Computed values

Crystal & Symmetry & Case & Theory & Remark & Result & experimental value \\
\hline
Hf6TeSe3 & Amm2 & - & r2SCAN+D3(BJ) & without LO-TO splitting & highest zone-center phonon frequency 211 cm-1 & - \\
HfTaPd$_{10}$ & C2/m, #12 & - & DFT (r2SCAN) & - & volume 15 Å³/atom & - \\
BiAlO$_{3}$ & Cm, #8 & on the lattice of BiGaO3 & hybrid DFT (HSE06) & - & calculated smallest direct gap 4.181 eV & - \\
MgY2HfO6 & R-3 & - & DFT (LDA) & - & mean electron effective mass 0.70 m_e & - \\
MgZnO$_{2}$ & P4/nmm, #129 & 4 + 4 superlattice & DFT (r2SCAN) & - & mean lattice thermal conductivity at 300 K 10.84 W/(m K); lattice thermal conductivity across the c axis at 300 K 11.55 W/(m K); lattice thermal conductivity along the c axis at 300 K 9.413 W/(m K); mean lattice thermal conductivity at 300 K with a single isotope of each element 11.06 W/(m K) & - \\
GaB$_{3}$N$_{3}$P & R3m, #160 & - & GFN1-xTB (tight binding) & without LO-TO splitting & highest zone-center phonon frequency 1079 cm-1 & - \\
ZnS & P6$_{2}$22, #180 & - & rVV10 & - & volume 19 Å³/atom & ZnS (16-layer polytype, P63mc): volume 19.78 Å³/atom (diffraction) \\
NaCrTiS4 & Cm & at 2.5 GPa & HISS & - & largest spin moment on one atom 2.935 μB & - \\
EuGe$_{2}$ & I4/mmm, #139 & - & PET-OMat-S (machine-learned potential) & - & formation energy -0.3 eV/atom & - \\
GaAlAsBi & P3m1, #156 & - & DFT (PBEsol) & without LO-TO splitting & highest zone-center phonon frequency 310 cm-1 & - \\
SiGe & Fmmm, #69 & - & BEEF-vdW & without LO-TO splitting & highest zone-center phonon frequency 473 cm-1 & Si0.5Ge0.5 (diamond-type random alloy, Fd-3m): highest zone-centre phonon 490 cm⁻¹ (film, 300 K, Raman scattering) \\
ScIr$_{2}$RhB$_{2}$ & Cmmm, #65 & - & hybrid DFT (HSE06) & - & formation energy -0.8 eV/atom & - \\